| formula | symmetry | case | functional | remark | computed band gap [eV] | experimental value |
|---|---|---|---|---|---|---|
| monoclinic LHO | C2/m, no. 12 | - | DFT-HSE06 | - | 5.67 | La2Hf2O7 (pyrochlore, Fd-3m): optical gap 5.55 eV (film, indirect, annealed at 950 C, transmittance Tauc plot) |
| rhombohedral GePb₅Sn₂ | R3m, no. 160 | - | TM | - | 0.00 | - |
| Y3ScO | Pm-3m | - | DFT-HSE06 | - | 0.00 | - |
| rhombohedral Cd₅STe₄ | R3m, no. 160 | +0.8% uniaxial strain along [1-100] | DFT-HSE06 | - | 1.12 | - |
| trigonal KS₂Y | P3̄m1, no. 164 | - | DFT-HSE06 | - | 3.44 | KS2Y (R-3m): band gap 4.01 eV (doped, band edge in photoluminescence excitation) |
| hexagonal BiIn₂ | P6₃/mmc, no. 194 | - | r2SCAN+SOC | - | 0.00 | - |
| marcasite-type iron diselenide | Pnnm, no. 58 | +1% biaxial strain in the (010) plane | GLLB-SC | - | 0.84 | unstrained FeSe2 (Pnnm): band gap 0.9 eV |
| hexagonal N₆Nb₅Ta | P6̄, no. 174 | - | DFT-PBEsol | - | 0.00 | - |
| tetragonal GaInLi₂Te₄ | I4̄, no. 82 | - | DFT-HSE06 | - | 2.43 | - |
| monoclinic mercury(II) sulfide | C2, no. 5 | - | SCAN+rVV10 | - | 1.79 | HgS (α (trigonal)): band gap 2.0 eV |
| rhombohedral Al₂As₄Ga₃Sb | R3m, no. 160 | - | TM | doubtful: the cell isn't fully relaxed | 0.23 | - |
| Sr7CaN4 | R3m | - | HISS | - | 0.00 | - |
| tetragonal Ag₂AsCuS₄ | I4̄2m, no. 121 | - | HISS | - | 1.95 | - |
| trigonal Al₆AsP₂Sb₃ | P3m1, no. 156 | - | GW (G0W0 from r2SCAN) | - | 1.23 | - |
| SrCa2SnO | P4/mmm | - | SCAN+rVV10 | - | 0.00 | - |
| trigonal lithium silicofluoride | P3̄1m, no. 162 | - | M05-2X | - | 15.44 | - |
| tetragonal Ge₂Si | I4̄m2, no. 119 | - | LDA (VWN) | - | 0.43 | - |
| monoclinic Cu₂KLiSe₂ | C2/m, no. 12 | - | rMS-RPBEl | - | 0.67 | - |
| InGa2BSb3P | Cm | on the lattice of InGa2BAs3P | DFT-HSE06 | - | 0.00 | - |
| tetragonal AtH₂Na₃ | I4/mmm, no. 139 | - | DFT-HSE06 | - | 4.21 | - |
| hexagonal N₃Nb₂Ta | P6₃mc, no. 186 | - | MS1 | - | 0.00 | - |
| galena (lead monosulfide) | - | - | DFT-HSE06 | - | 0.99 | band gap 0.42 eV (NaCl type, 300 K, direct) |
| trigonal NiO₆SeSr | P312, no. 149 | at 6 GPa | SG4 | - | 1.19 | - |
| monoclinic STe₅Zn₆ | Cm, no. 8 | +2% biaxial strain in the (001) plane | M05-2X | - | 3.98 | - |
| trigonal AlAsGa₃N₃ | P3m1, no. 156 | +1.2% shear strain between [1-100] and [11-20] | DFT (LDA) | - | 0.00 | - |
| orthorhombic GaInS₂Se | Cmc2₁, no. 36 | -0.75% uniaxial strain along [010] | HSE06+D3(BJ) | - | 2.41 | - |
| cubic AsRhSe | P2₁3, no. 198 | - | DFT (LDA) | - | 0.95 | - |
| skippenite (Bi₂Se₂Te) | - | at 3 GPa | HSE06+D3(BJ) | - | 0.94 | Bi2Se2Te (alloy, R-3m) at ambient pressure: band gap 0.25 eV (ARPES at 10-80 K) |
| tetragonal AlGa₂N₃ | I4̄m2, no. 119 | -0.75% biaxial strain in the (110) plane | DFT-HSE06 | - | 3.79 | AlGa2N3 (alloy, P63mc): band gap 4.09 eV (film, photoluminescence peak) |
| orthorhombic caesium lead bromide | Pnma, no. 62 | +1.6% uniaxial strain along [001], other dimensions held | DFT (LDA) | - | 2.69 | - |
| hexagonal trimagnesium dinitride | P6₃/mmc, no. 194 | -0.75% biaxial strain in the (0001) plane | DFT-PBEsol | - | 1.35 | unstrained Mg3N2 (Ia-3): band gap 2.8 eV |
| tetragonal Pb₅S₂Se₃ | I4/mmm, no. 139 | +1.5% biaxial strain in the (001) plane | evGW0@r2SCAN | - | 0.76 | - |